{"compound": "CaMg2P2", "space_group": "P-3m1", "method": "DFT-HSE06", "calculated E_gap [eV]": 2.1}
{"compound": "Ga4As2S3", "space_group": "Cmc21", "method": "r2SCAN+rVV10", "calculated E_gap [eV]": 2.3}
{"compound": "BaSr3N2Br2", "space_group": "R-3m", "method": "DD-r2SCANH with spin-orbit coupling", "calculated E_gap [eV]": 3.1}
{"compound": "Na7Ga9S16", "space_group": "P1", "method": "DFT-HSE06", "calculated E_gap [eV]": 3.0}
{"compound": "CuAlTe2", "space_group": "Pmc21", "method": "DFT-HSE06", "calculated E_gap [eV]": 1.8, "observed": "CuAlTe2 (I-42d): band gap = 2.18 eV (single crystal, 80 K, absorption edge from transmission and reflection)"}
{"compound": "Ga3PSe3", "space_group": "C2221", "method": "r2SCAN+rVV10", "calculated E_gap [eV]": 1.6}
{"compound": "ScNbCo2Si2", "space_group": "Pmn21", "method": "DFT-r2SCAN", "calculated E_gap [eV]": 0.0}
{"compound": "trirutile ZnSb2O6", "method": "DFT-HSE06", "calculated E_gap [eV]": 2.9, "observed": "optical gap = 3.38 eV (the weak onset of a forbidden direct transition, at an unstated temperature, from a Tauc plot, on a single crystal)"}
{"compound": "CsSbS2", "space_group": "C2/c", "method": "DFT-HSE06", "calculated E_gap [eV]": 2.5}
{"compound": "RhPdCu3Be5", "space_group": "R3m", "method": "HSE06+D3", "calculated E_gap [eV]": 0.0}
{"compound": "Pb2HfO6", "space_group": "P21/c", "method": "DD-r2SCANH with spin-orbit coupling", "calculated E_gap [eV]": 2.3}
{"compound": "LiCd2Zn2AlS6", "space_group": "P21", "method": "r2SCAN+rVV10", "calculated E_gap [eV]": 2.7}